First-principles data

Sb1 Si1 Te2 Ti2 (P-4m2)
functional: r2SCAN+rVV10
cell volume per atom: 20.5 Å³/atom

La1 P1 S1 (Pnma), +3% uniaxial strain along [100]
functional: DFT-r2SCAN
cell volume per atom: 23.7 Å³/atom

Mo1 Ni2 Ru2 Si6 Ta1 (Cm), +2% uniaxial strain along [001]
functional: BEEF-vdW
cell volume per atom: 15.2 Å³/atom

Al2 Cr1 Ge1 (I4/mmm)
functional: PET-OMat-S (machine-learned potential)
cell volume per atom: 14.7 Å³/atom

In5 P3 Sb2 (Imm2)
functional: GAM
cell volume per atom: 30.7 Å³/atom

C2 Ni1 O6 Pb1 (R-3m), at 7.5 GPa
functional: DFT-HSE06
cell volume per atom: 10.8 Å³/atom

Sc2GeO5 (C2/c)
functional: DFT-r2SCAN
cell volume per atom: 12.7 Å³/atom
experimental value: volume = 12.69 Å³/atom (diffraction)

Al2 Ru5 (R-3m)
functional: SevenNet-0 (machine-learned potential)
cell volume per atom: 13.8 Å³/atom

Ti2NbVO8 (P2/m)
functional: DFT-PBEsol
cell volume per atom: 10.6 Å³/atom

Al1 Ga4 Ir1 (I4/mcm)
functional: DFT-PBEsol
cell volume per atom: 16.4 Å³/atom

Ga3 O14 Si2 Ta1 Zn3 (P321)
functional: DFT-HSE06
cell volume per atom: 11.2 Å³/atom

Cs4 Mo1 S4 (P-43m)
functional: MACE-MPA-0 (machine-learned potential)
cell volume per atom: 40.0 Å³/atom

As1 Bi1 Sb2 Sn2 Zn2 (P1)
functional: SevenNet-l3i5 (machine-learned potential)
cell volume per atom: 31.7 Å³/atom

RuMn2Al3 (P4/mmm)
functional: SevenNet-l3i5 (machine-learned potential)
cell volume per atom: 13.1 Å³/atom

In3GaN4 (R-3m), at 2.5 GPa
functional: DFT-HSE06
cell volume per atom: 11.6 Å³/atom

Ag3 La4 Pd1 (Pmm2), +0.75% biaxial strain in the (001) plane
functional: DFT-r2SCAN
cell volume per atom: 28.1 Å³/atom

Te-I
functional: SCAN+rVV10
cell volume per atom: 32.7 Å³/atom
experimental value: volume = 33.94 Å³/atom (diffraction)

Ag2 Al1 Ga1 S4 (I-4)
functional: DFT-PBEsol
cell volume per atom: 20.8 Å³/atom

Se1 Sn3 Te2 (I4/mmm)
functional: DFT-PBEsol
cell volume per atom: 29.5 Å³/atom

C10H6F6N2O2 (P-1), at 4 GPa
functional: r2SCAN+D3(BJ)
cell volume per atom: 8.4 Å³/atom
experimental value: C10H6F6N2O2 (P-1) at ambient pressure: volume = 10.64 Å³/atom (294 K, diffraction)

Ni1 Ta5 (C2/m)
functional: DFT-r2SCAN
cell volume per atom: 16.9 Å³/atom

N1 O1 Zr4 (Pmmm)
functional: DFT-PBEsol
cell volume per atom: 15.7 Å³/atom

Hf1 Se6 Sn1 Sr2 (P4mm)
functional: optPBE-vdW
cell volume per atom: 30.3 Å³/atom

AgCu4NiSn2 (Pm)
functional: DFT-r2SCAN
cell volume per atom: 14.6 Å³/atom